Simulation summary

- cubic MgTm (space group Pm-3m, cubic): MACE-MPA-0 (machine-learned potential) volume per atom 26.5 Å³/atom; vs lab value: volume 25.47 Å³/atom (diffraction)
- tetragonal Y2Pt9Sb (space group P4/mmm, tetragonal), substitutional Lu on the Y site, 1 in 4: DFT-r2SCAN lattice parameter a 4.074 angstrom, lattice constant c 12.21 angstrom, mean dopant–neighbour distance over the 12 closest atoms 2.879 angstrom, ΔV_atom/V_atom -0.536 %